At the DFT-r2SCAN level, K2AuCoO4 (space group #6) shows a maximum atom-resolved spin moment of 1.627 μB.
At the DFT-HSE06 level, perovskite YRuO3 shows a maximum atom-resolved spin moment of 0.697 μB. In experiments on YRuO3 (Pnma), the ordered moment is 0.33 μB (for Ru, 1.7 K, neutron powder diffraction).
At the DFT-r2SCAN level, CuAgCoBr4 (space group #82) (+3% [110] uniaxial strain, lateral dimensions fixed) shows a maximum atom-resolved spin moment of 2.506 μB, an E_strained − E_unstrained of 2.005 meV/atom and a σ_uniaxial (tensile > 0) of 0.762 GPa.
At the HSEsol level, BaMnWO6 (space group P312) (+2% uniaxial strain along [11-20], other dimensions held) shows a maximum atom-resolved spin moment of 2.968 μB.
At the HLE17 level, TiWS2Te2 (space group #187) shows a maximum atom-resolved spin moment of 0.208 μB.
At the SCAN+rVV10 level, AuO2F6 (space group P-1) (at 2 GPa) shows a maximum atom-resolved spin moment of 0.441 μB.
At the TM level, InGeCrF6 (space group P3) (on the lattice of InSnCrF6) shows a maximum atom-resolved spin moment of 2.812 μB.
According to DFT-r2SCAN, GdSiO (space group #12) has a maximum atom-resolved spin moment of 6.905 μB.